DFT results

We ran RPBE on AlZr$_{2}$ (#140) and found that its lattice parameter along the a axis is 6.9035 angstrom and its unit-cell parameter c is 5.4195 angstrom. Experiment gives AlZr2 (I4/mcm) a = 6.854, c = 5.501 Å (powder, X-ray diffraction). When gold on the aluminum site in RuAl (ruthenium aluminide) (#221) is calculated with DFT-r2SCAN, the Au Bader charge is -0.58 e, the μ(Au) is 0.0 μB, the defect relaxation volume is 5.0 Å^3, the d$_{min}$(Au-Ru) is 2.62 angstrom and the d$_{min}$(Au-Al) is 3.00 angstrom. When Ti-doped InGaZnO$_{4}$ (R3m, 6.25% of Ga sites, 7.7×10²⁰ cm⁻³) (ordered uncharged dopants in a crystal with separate gallium and zinc layers, r2SCAN-optimized lattice of the undoped material, spin-orbit effects ignored) is calculated with LAK on r²SCAN geometries (remark: the same calculation in HSE06 missed its lab check), the computed Δ(E$_{C}$ − E$_{V}$) on doping for the host-like band edges is 0.078 eV. When gaseous MoBr(CO)2 (name: bromodicarbonylmolybdenum) is calculated with ωB97M-V//ωB97X-D3(BJ) (remark: not checked against measurements; a ground state's spin is unsure), the IE_v is 8.40 eV, the adiabatic ionization potential is 7.76 eV, the EA_vert is 1.98 eV and the adiabatic electron affinity (EA_a) is 2.33 eV. We ran rev-vdW-DF2//r²SCAN+rVV10 on the reaction AsH3(g) → AsH2* + H* (dissociative adsorption) at the two atoms of one dimer (bare As and bare As) on clean GaAs(001)-β2(2×4) (the dimer is a top one, 2.55 nm² cell) (remark: r2SCAN+rVV10 missed its lab check on barriers; a higher saddle may lie on the way; the adsorbed state is at another site) and found that its surface reaction barrier from the adsorbed reactant, E$_{act}$ is 2.00 eV. When the elementary step CF$_{4}$* + * → CF$_{3}$* + F* on Mo(110) is calculated with harmonic transition-state theory on r²SCAN+rVV10//rev-vdW-DF2 (remark: the same calculation in rev-vdW-DF2 missed its lab check on barriers), the log10 of the forward rate coefficient in s⁻¹ at 200 °C is 1.0, the log10 of the forward rate coefficient in s⁻¹ at 300 °C is 3.1, the log10 of the forward rate coefficient in s⁻¹ at 400 °C is 4.6, the log10 of the site-normalized backward rate constant in s⁻¹ at unit coverages, 300 °C is -14.0 and the log10 of the reactive sticking coefficient at 300 °C is -10.0. When the surface step with line direction [3$\bar{3}$1] on the (110) plane of MoSi$_{2}$ (molybdenum disilicide) (C11b structure, unreconstructed, one layer high, from the vicinal (3 2 -3) surface with terraces 5.6 Å wide) is calculated with RPBE on rescaled PBEsol geometries (remark: such dipoles came out smaller than the few measured ones), the step-induced dipole moment μ per edge repeat (μ > 0 lowers the work function) is -0.082 D. When the reaction MoO(NH)Cl4* + H* → MoO(NH)Cl3* + HCl* on Mo/N-terminated β-Mo2N(001) is calculated with r²SCAN+rVV10//rev-vdW-DF2 (remark: this method puts whole depositions too far uphill), the reaction energy E$_{rxn}$, non-interacting separate adsorbates is -0.46 eV. We ran ωB97M-V/SMD//B3LYP-D4 with 12 explicit outer waters on the aqueous half-reaction [SnCl2(H2O)4]²⁺ + 2 e⁻ ⇌ [SnCl2(H2O)2] + 2 H2O (remark: the method's mean absolute error on like measurements is 0.19 V) and found that its standard-state reduction potential referenced to SHE is 0.09 V. When vapor-phase Al(SiH₃)Cl₂ splitting into neutral AlCl₂ and SiH₃ fragments is calculated with B2GP-PLYP-D3(BJ)//ωB97X-D3(BJ) (remark: not checked against measurements), the bond dissociation energy (BDE) at 0 K is 2.97 eV. We ran DD-PBE0 on HSE06 geometries on the oxygen self-interstitial in HfO$_{2}$ (hafnium dioxide) (#29) (charge -1, spin 1/2, about C1 symmetry, nucleus: O with 1 O at 2.00 Å and 4 Hf at 2.07 to 2.88 Å, part of the defect and with the most spin) (remark: this charge is never the stable one; the electron may be partly the host's own) and found that its ¹⁷O isotropic hyperfine coupling constant is -60.2 MHz, its oxygen-17 anisotropic hyperfine constant b, defined by A∥ = a + 2b is -89.5 MHz, its electric quadrupole interaction constant eQV_zz/h of O-17 is -8.15 MHz and its N↑ − N↓ in the atom's Voronoi cell is 0.543 electrons. When gaseous GeO(OH)⁺ (singlet, cation of: hydroxooxogermanium) is calculated with ωB97X-D3(BJ), the zero point energy (ZPE) is 0.427 eV. When C on O's site next to a vacancy of O in monoclinic ZrO2 (P21/c) (in its lowest form at each charge) is calculated with DFT-r2SCAN (remark: not checked against measurements), the lowest eigenvalue of the elastic dipole tensor in charge state -2, with the Fermi level at the VBM (positive for lattice expansion) is 3.0 eV, the elastic dipole P$_{mid}$ (intermediate eigenvalue, positive for outward expansion of the crystal), charge -2, E$_{F}$ = VBM is 5.6 eV and the elastic dipole tensor, max. principal value (q = -2, E$_{F}$ at VBM, > 0 for expansion) is 15.3 eV. When the Ru(OAc)$_{2}$⁻ + OAc dissociation channel of gas-phase Ru(OAc)$_{3}$⁻ is calculated with ωB97M-V//ωB97X-D3(BJ) (remark: not checked against measurements), the 0 K dissociation energy is 4.20 eV. We ran ωB97X-D3(BJ) on the saddle point for the gas-phase Co(CH$_{2}$CHCH$_{2}$)(CO)$_{3}$ + Si$_{2}$H$_{6}$ → Co(SiH$_{3}$)(CO)$_{3}$ + SiH$_{3}$CH$_{2}$CHCH$_{2}$ silylation reaction (on the singlet potential energy surface) and found that its length of the developing silicon–carbon bond is 2.09 angstrom and its Si–C Mayer bond order (forming bond) is 0.66. We ran LAK + Boltzmann transport with a constant mean free path on ScRuSi (Pnma) (r2SCAN structure, axes b < a < c) (remark: not checked against measurements) and found that its transverse ordinary magnetoresistance Δρ/ρ$_{0}$ (three-axis mean, B × mean free path = 100 T·nm) is 1.4 %, its transverse ordinary magnetoresistance Δρ/ρ$_{0}$ (three-axis mean, B × mean free path = 1000 T·nm) is 41 %, its orbital Δρ$_{∥}$/ρ$_{0}$ averaged over three axes at Bℓ = 100 T·nm is 0.77 % and its orbital Δρ$_{∥}$/ρ$_{0}$ averaged over three axes at Bℓ = 1000 T·nm is 18 %.